DFT results

Q: What does r²SCAN+rVV10 give for MgAuInSe2 (space group P2_1/m)?
A: The formation energy is -0.8 eV per atom.

Task: estimate the DFT-PBEsol result for Sc7HfO4N4 (space group P4/mmm).
Answer: formation energy -2.6 eV per atom

Task: estimate the DFT-r2SCAN result for MnCr2S4 (space group C2/m).
Answer: volume 17 Å³ per atom
Measurements on MnCr2S4 (Fd-3m) find a volume of 18.45 Å³/atom (diffraction).

Task: estimate the r²SCAN+rVV10 result for AgTiNbO5 (space group Cm).
Answer: density 5.45 g/cm³, energy above competing phases 43 meV/atom and cohesive energy 6.19 eV/atom